Formula; Space group; System; Method; Remark; Result; experiment
PdP2O6; Pmna; +3% uniaxial deformation along [100], cell otherwise fixed; DFT-PBEsol; -; lowest ω_opt(Γ) (< 0 if imaginary) 49.84 1/cm; -
Hf3Si5C8; P3m1; -; DFT-r2SCAN; -; hole effective mass (harmonic mean over directions) 0.433 mₑ; -
TaNbS3Te; P3m1; in the unit cell of NbVS3Te; r²SCAN+D3(BJ); without LO-TO splitting; top zone-centre optical mode 392 1/cm; -
Mg4Se3Te; Cm; ε_[010] = -0.5%, uniaxial; PBEsol+D3(BJ)-ATM; -; "ε_∞ (isotropic average) 5.027; zero-frequency electronic refractive index (directional average) 2.242"; -
Ag2SbTe; P-6m2; -; DFT-HSE06; -; computed energy gap 0.00 eV; -
SrAl3Si (strontium aluminum silicide); I4mm; -; BLYP; doubtful; mean density of states in a window of roughly ±0.2 eV centred on E_F 0.329 states/eV per atom; -
α-Al4SiC4; -; ε_[11-20] = +0.75%, uniaxial; DFT-PBEsol; -; computed minimum vertical band gap 1.690 eV; unstrained Al4SiC4 (hexagonal wurtzite-type Al4SiC4, P63mc): smallest direct gap = 3.2 eV (phase modulated spectroscopic ellipsometry)
Ba2Y2O5 (barium yttrium oxide); C2/m; -; DFT-PBEsol; -; "lowest ω_opt(Γ) (< 0 if imaginary) 86.58 1/cm; ε_∞ (isotropic average) 4.290; zero-frequency electronic refractive index (directional average) 2.071"; -